Computed values

Fe5O8 (C2/m) by r2SCAN+U -> volume 11.0 Å³ per atom
Ba4Nd4Cd4HF (I-4) by r2SCAN+rVV10 -> volume 32.1 Å³ per atom
Mg3Co4ZnSnGe3 (P4/nmm, #129) by r2SCAN meta-GGA -> volume 15.5 Å³ per atom
calcium metaniobate (P21/c, #14) by r2SCAN meta-GGA -> volume 12.4 Å³ per atom [observed: CaNb2O6 (Pbcn): volume 12.41 Å³/atom (diffraction)]
MgPt2O4(OH)2 (P63/m, #176) by r2SCAN meta-GGA -> volume 16.2 Å³ per atom
Ca2SnGeTe4 (R-3m, #166) by r2SCAN meta-GGA -> volume 31.4 Å³ per atom
Ca4TiN4 (P-1) by r2SCAN meta-GGA -> volume 15.7 Å³ per atom [observed: volume 15.77 Å³/atom (diffraction)]
NiTi11O24 (Pmma, #51) by r2SCAN+U -> volume 10.3 Å³ per atom
Ni2GeO4 (Pnma) by r2SCAN+U -> volume 10.7 Å³ per atom
RuC53 (F-43m, #216) by HSE06 hybrid DFT -> volume 5.8 Å³ per atom
BaSm2PtO5 (P4/mbm, #127) by r2SCAN meta-GGA -> volume 14.7 Å³ per atom [observed: volume 14.64 Å³/atom (diffraction)]
PdGe2 (Cmce, #64) by r2SCAN meta-GGA -> volume 17.4 Å³ per atom
Ca2PbZrSi2O10 (P-1, #2) by r2SCAN meta-GGA -> volume 12.9 Å³ per atom
RbPtGa4Ge2 (P4/mmm, #123) by r2SCAN+rVV10 -> volume 21.8 Å³ per atom
Fe4GaB4 (P-4m2, #115) by r2SCAN meta-GGA -> volume 8.7 Å³ per atom
Sr3SnI2 (C2/m, #12) by r2SCAN+rVV10 -> volume 40.3 Å³ per atom
NaCuP2O6 (C2/c) by r2SCAN meta-GGA -> volume 12.0 Å³ per atom
Er2CoSbI2 (P3m1, #156) by r2SCAN+rVV10 -> volume 29.3 Å³ per atom
Ta3BeB5 (R32) by r2SCAN meta-GGA -> volume 9.3 Å³ per atom
delafossite silver indium oxide (R-3m, #166) by HSE06 hybrid DFT -> volume 14.8 Å³ per atom [observed: volume 14.63 Å³/atom (diffraction)]
HfFe6Si4P2 (Immm, #71) by r2SCAN meta-GGA -> volume 12.2 Å³ per atom
Sc3WRe5 (P63/mcm, #193) by r2SCAN meta-GGA -> volume 17.3 Å³ per atom
HgAl2O4 (Fd-3m, #227) by r2SCAN+rVV10 -> volume 10.7 Å³ per atom
Cd4Te3Se (P63mc, #186) by r2SCAN meta-GGA -> volume 33.5 Å³ per atom
RbLaSi2Te2O12 (P-3, #147) by r2SCAN+rVV10 -> volume 13.6 Å³ per atom
KRu11O44(BrO3) (P1, #1) by optB86b-vdW -> volume 15.7 Å³ per atom
Ti3WSi4As4 (P4mm, #99) by r2SCAN meta-GGA -> volume 15.5 Å³ per atom
PtGeTe (Pca21) by r2SCAN+rVV10 -> volume 20.6 Å³ per atom
Mg2V5B12 (R-3m, #166) by r2SCAN meta-GGA -> volume 8.7 Å³ per atom
Zr2MoCN (Pmma, #51) by r2SCAN meta-GGA -> volume 13.3 Å³ per atom
Mo2PdB2 (Pmmn) by r2SCAN meta-GGA -> volume 11.2 Å³ per atom
Cu4MgO5 (I4/m, #87) by r2SCAN meta-GGA -> volume 10.0 Å³ per atom